Simulation summary

* Bi₂SiO₅ (bismuth metasilicate) (Cmc2₁, orthorhombic), antimony dopant on a silicon site, substituted fraction x = 1/4: evGW0@r2SCAN (remark: doubtful) calculated widest gap near the Fermi level 1.774 eV
* BaH₅O₃Br (P4/nmm, tetragonal), chlorine dopant on an oxygen site (1-fold site), substituted fraction x = 1/12: HSE06+D3(BJ) calculated widest gap near the Fermi level 5.317 eV, calculated gap between filled and empty levels 0.000 eV
* Ge₃Si (R3m, rhombohedral), neutral germanium monovacancy (site 4 of 6), 72 atoms per supercell: r²SCAN calculated widest gap near the Fermi level 0.258 eV, calculated gap between filled and empty levels 0.000 eV
* AgCl (silver chloride) (R3m, rhombohedral), zinc dopant on a silver site (site 1 of 4), substituted fraction x = 1/16: PBEsol calculated widest gap near the Fermi level 0.935 eV, calculated gap between filled and empty levels 0.000 eV [observed: undoped AgCl (NaCl-type, Fm-3m): band gap = 3.25 eV (single crystal, indirect, optical absorption)]
* CaAgAsO4 (I-4), Sr substituting for Ca, 1 in 4: HSE06 calculated widest gap near the Fermi level 3.372 eV, calculated gap between filled and empty levels 3.372 eV
* HgO (P3221), Ir substituting for Hg, 8.33% Ir: LDA calculated widest gap near the Fermi level 0.241 eV, calculated gap between filled and empty levels 0.000 eV [observed: undoped HgO (Pnma): band gap = 1.9 eV (powder)]
* BiTe₂ (C2/m, monoclinic), phosphorus dopant on a tellurium site (site 3 of 4), substituted fraction x = 1/24: rVV10 calculated widest gap near the Fermi level 0.263 eV, calculated gap between filled and empty levels 0.000 eV
* Sr₂GeO₄ (strontium orthogermanate) (P2₁/c, monoclinic): DD-r2SCANH calculated widest gap near the Fermi level 7.203 eV, calculated gap between filled and empty levels 7.203 eV